Simulation summary

We ran DFT-LDA on BN (boron nitride) [Fmm2] ((010) biaxial strain, ε_∥ = +4.5%, ε_⊥ = 0) (remark: without LO-TO splitting) and found that its highest Γ-point phonon frequency is 1176 cm^-1. When unstrained BN (hexagonal, AA' stacking, P63/mmc) is measured, the highest zone-centre phonon is 1367 cm⁻¹ (infrared spectroscopy).
When CsCl-type ruthenium monosilicide [Pm-3m] (uniaxial strain ∥ [001]: -4.5%) is calculated with DFT (PBEsol) (remark: without LO-TO splitting), the highest Γ-point phonon frequency is 262 cm^-1.
We ran DFT (PBE) on Al4AsP3 [P-43m] (on the lattice of Ga4AsP3) (remark: without LO-TO splitting) and found that its highest Γ-point phonon frequency is 413 cm^-1.
We ran DFT (PBEsol) on ZrIr2 [Fd-3m] (remark: without LO-TO splitting) and found that its highest Γ-point phonon frequency is 261 cm^-1.
When AgNiCu2Al4 [Pmmm] is calculated with PET-OMat-S (machine-learned potential) (remark: without LO-TO splitting), the highest Γ-point phonon frequency is 347 cm^-1.
We ran r2SCAN meta-GGA on rocksalt silver chloride [Fm-3m] (uniaxial strain ∥ [001]: -1.5%) (remark: without LO-TO splitting) and found that its highest Γ-point phonon frequency is 135 cm^-1. As measured, unstrained AgCl (Fm-3m) has a highest zone-centre phonon of 119 cm⁻¹ (25 K, far-infrared reflection).
We ran MACE-MPA-0 (machine-learned potential) on ZrO2 (zirconia) [Fm-3m] (lattice parameters set to CeO2 values) (remark: without LO-TO splitting) and found that its highest Γ-point phonon frequency is 430 cm^-1. Measurements on unstrained ZrO2 (monoclinic, P21/c) find a highest zone-centre phonon of 753 cm⁻¹ (powder, Raman spectroscopy).
We ran DFT (PBEsol) on Cd2SeTe [P3m1] (pressurized to 4 GPa) (remark: without LO-TO splitting) and found that its highest Γ-point phonon frequency is 207 cm^-1.
When wurtzite gallium nitride [P63mc] (uniaxial strain ∥ [1-100]: -1.2%) is calculated with PET-OMAD-S (machine-learned potential) (remark: without LO-TO splitting), the highest Γ-point phonon frequency is 677 cm^-1. As measured, unstrained GaN (P63mc) has a highest zone-centre phonon of 692 cm⁻¹ (300 K, inelastic x-ray scattering).
When SnSi7 [P-43m] ((001) biaxial strain, ε_∥ = +1%, ε_⊥ = 0) is calculated with GFN1-xTB (tight binding) (remark: without LO-TO splitting), the highest Γ-point phonon frequency is 426 cm^-1.
We ran DFT (PBE) on Ba2TiSnO6 [Fm-3m] (under biaxial strain of +2.25% in the (110) plane) (remark: without LO-TO splitting) and found that its highest Γ-point phonon frequency is 680 cm^-1.
When MgAg2 [Cmcm] (at 4 GPa) is calculated with WC (remark: doubtful: it relaxed to a cell whose proportions differ from the given one's by over 8%; without LO-TO splitting), the highest Γ-point phonon frequency is 292 cm^-1.
When SnSiO4 [C2] is calculated with SevenNet-0 (machine-learned potential) (remark: without LO-TO splitting), the highest Γ-point phonon frequency is 1130 cm^-1.
We ran PET-OMat-S (machine-learned potential) on Li4WO4 [I4/m] (remark: without LO-TO splitting) and found that its highest Γ-point phonon frequency is 716 cm^-1.
When TiMnFe4 [P-6m2] is calculated with MACE-MPA-0 (machine-learned potential) (remark: without LO-TO splitting), the highest Γ-point phonon frequency is 281 cm^-1.
When chalcopyrite AgInSe2 [I-42d] is calculated with DFT (PBE) (remark: doubtful; without LO-TO splitting), the highest Γ-point phonon frequency is 192 cm^-1. In experiments on AgInSe2 (I-42d), the highest zone-centre phonon is 219 cm⁻¹ (single crystal, polarised far-infrared reflectivity at room temperature).
When Ba2ZrSnO6 [P4/mmm] is calculated with rigid-ion Morse (force field) (remark: without LO-TO splitting), the highest Γ-point phonon frequency is 847 cm^-1.
We ran SevenNet-0 (machine-learned potential) on Sn2HfZrO6 [P4mm] (remark: without LO-TO splitting) and found that its highest Γ-point phonon frequency is 719 cm^-1.
When BaZrGe2Si2 [Imm2] is calculated with PET-OMAD-S (machine-learned potential) (remark: without LO-TO splitting), the highest Γ-point phonon frequency is 428 cm^-1.
We ran SevenNet-l3i5+D3(BJ) (machine-learned potential) on Sn3S5Se [P3m1] (remark: without LO-TO splitting) and found that its highest Γ-point phonon frequency is 331 cm^-1.
When Ca3ZnO4 [Pmm2] is calculated with rigid-ion Morse (force field) (remark: without LO-TO splitting), the highest Γ-point phonon frequency is 606 cm^-1.
We ran DFT (PBEsol) on Al2AsP [P-4m2] (lattice parameters set to Ga2AsP values) (remark: without LO-TO splitting) and found that its highest Γ-point phonon frequency is 411 cm^-1.
When YInGa2O6 [P-3m1] is calculated with DFT (PBEsol) (remark: without LO-TO splitting), the highest Γ-point phonon frequency is 677 cm^-1.
When trigonal cesium antimony chloride [P321] is calculated with DFT (PBEsol) (remark: without LO-TO splitting), the highest Γ-point phonon frequency is 296 cm^-1. In experiments on Cs3Sb2Cl9 (orthorhombic beta phase, Pnma), the highest zone-centre phonon is 315 cm⁻¹ (single crystal, 300 K, Raman spectroscopy).
We ran r2SCAN meta-GGA on LuGa2AlO6 [R3] (remark: without LO-TO splitting) and found that its highest Γ-point phonon frequency is 706 cm^-1.
When CoMnNiS4 [Imma] is calculated with MACE-MPA-0 (machine-learned potential) (remark: without LO-TO splitting), the highest Γ-point phonon frequency is 329 cm^-1.
We ran DFT (PBE) on alpha-quartz silica [P3221] (ε = -3.6% along [0001], all other strain components zero) (remark: without LO-TO splitting) and found that its highest Γ-point phonon frequency is 1127 cm^-1. Experiment gives unstrained SiO2 (P3221) a highest zone-centre phonon of 1157 cm⁻¹ (1.5 K, infrared reflectivity fit).
We ran PET-OMat-S (machine-learned potential) on HfScAuGa [F-43m] (remark: without LO-TO splitting) and found that its highest Γ-point phonon frequency is 194 cm^-1.
We ran SevenNet-l3i5 (machine-learned potential) on CsSn2AsBr2 [P-6m2] (remark: without LO-TO splitting) and found that its highest Γ-point phonon frequency is 129 cm^-1.
We ran DFT (PBEsol) on GaAl2Sb3 [P3m1] (under biaxial strain of +0.8% in the (10-10) plane) (remark: without LO-TO splitting) and found that its highest Γ-point phonon frequency is 317 cm^-1.
We ran DFT (PBEsol) on Sr3O2Se [P-3m1] (remark: without LO-TO splitting) and found that its highest Γ-point phonon frequency is 383 cm^-1.
When sulvanite-type copper tantalum selenide (uniaxial strain ∥ [111]: +0.8%) is calculated with r2SCAN+D3(BJ) (remark: without LO-TO splitting), the highest Γ-point phonon frequency is 281 cm^-1.